Calculated properties

Compound	Space group	System	Theory	Remark	Highest phonon wavenumber at q = 0 (without LO–TO splitting) [1/cm]	measured
PbI2	-	free-standing 2D crystal, under an in-plane biaxial strain of +1%	GGA-PBEsol	without LO-TO splitting	121	-
Cd4Te3Se	P-43m	+3% biaxial strain in the (111) plane	PET-OMAD-S (machine-learned potential)	without LO-TO splitting	158	-
BaZrPCl	R3m	-	PET-OMat-S (machine-learned potential)	without LO-TO splitting	321	-
MgLa2TiO6	P4/mmm	-	SevenNet-l3i5 (machine-learned potential)	without LO-TO splitting	699	MgLa2TiO6 (P21/c): highest zone-centre phonon 722.2 cm⁻¹ (powder, Raman)
InGa2As3	Imm2	biaxially strained by -0.5% in the (010) plane	GGA-PBEsol	without LO-TO splitting	260	-
ordered Al0.25Ga0.75P	P-43m	biaxially strained by -1.5% in the (001) plane	PET-OMAD-S (machine-learned potential)	without LO-TO splitting	431	-
ThSn	Pm-3m	-	PET-OMat-S (machine-learned potential)	without LO-TO splitting	110	-
CdZn5S3Se3	P3m1	-	Stillinger-Weber (force field)	without LO-TO splitting	439	-
rock-salt SnAs	Fm-3m	-	LDA	without LO-TO splitting	97	-
cubic antiperovskite Ca3NBi	-	-	GGA-PBEsol	without LO-TO splitting	305	-
WMoS2Te2	P-6m2	+0.75% shear strain between [11-20] and [0001]	PBE+D3(BJ)	without LO-TO splitting	404	-
IrPdGe	P6_3/mmc	-	MACE-MPA-0 (machine-learned potential)	without LO-TO splitting	239	-
ordered Hf0.25Zr0.5Ti0.25Se2	P-4m2	-	MACE-MPA-0 (machine-learned potential)	without LO-TO splitting	215	-
GaBP2	P-6m2	-	LDA	without LO-TO splitting	614	-
Cd2HgSeTe2	P3m1	-	SevenNet-0 (machine-learned potential)	without LO-TO splitting	152	-
ordered InSb0.25P0.75	P-43m	+2.4% (001) biaxial strain, out-of-plane dimension fixed	GFN1-xTB (tight binding)	without LO-TO splitting	296	-
CaZnAsI	P3m1	-	PET-MAD-S 1.6+D3(BJ) (machine-learned potential)	without LO-TO splitting	280	-
Ta2VP3	P-6	-	PET-OMat-S (machine-learned potential)	without LO-TO splitting	409	-
W3ReO12	P4/mmm	-	SevenNet-l3i5 (machine-learned potential)	without LO-TO splitting	976	-
Cd4S3Se	Pm	-	GGA-PBEsol	without LO-TO splitting	291	-
matlockite (PbFCl)	P4/nmm	biaxially strained by -1.5% in the (001) plane	GGA-PBEsol	without LO-TO splitting	289	-
Li2MgZrO4	I-4m2	-0.8% strain applied along the [001] axis	rigid-ion Morse (force field)	without LO-TO splitting	820	-
La4FeRu3Si4	I-42m	-	SevenNet-l3i5 (machine-learned potential)	without LO-TO splitting	377	-
Na2LiF3	P-3m1	+2% biaxial strain in the (0001) plane, other dimensions held	PET-OMAD-S (machine-learned potential)	without LO-TO splitting	469	-
SnIn2Te4	-	sheet, on the lattice of SnSc2Te4	PET-MAD-S 1.6 (machine-learned potential)	without LO-TO splitting	162	-
w-BN	-	-	GGA-PBE	without LO-TO splitting	1111	BN (hexagonal, AA' stacking, P63/mmc): highest zone-centre phonon 1367 cm⁻¹ (infrared spectroscopy)
ideal beta-cristobalite GeO2	-	using the TiO2 cell parameters	GGA-PBEsol	without LO-TO splitting	830	unstrained GeO2 (rutile, P42/mnm): highest zone-centre phonon 870 cm⁻¹ (single crystal, nonpolarized backscattering Raman)
PtPdSi	F-43m	-	SevenNet-0 (machine-learned potential)	without LO-TO splitting	290	-
NbWSe4	P-3m1	-	GFN1-xTB (tight binding)	without LO-TO splitting	303	-
NbGe2	I4/mmm	-	SevenNet-l3i5 (machine-learned potential)	without LO-TO splitting	234	-
CoCuAl	P3m1	-	PET-OMat-S (machine-learned potential)	without LO-TO splitting	317	-
ordered Sc0.5Ga0.5N	P4/mmm	using the ScInN2 cell parameters	LDA	without LO-TO splitting	450	-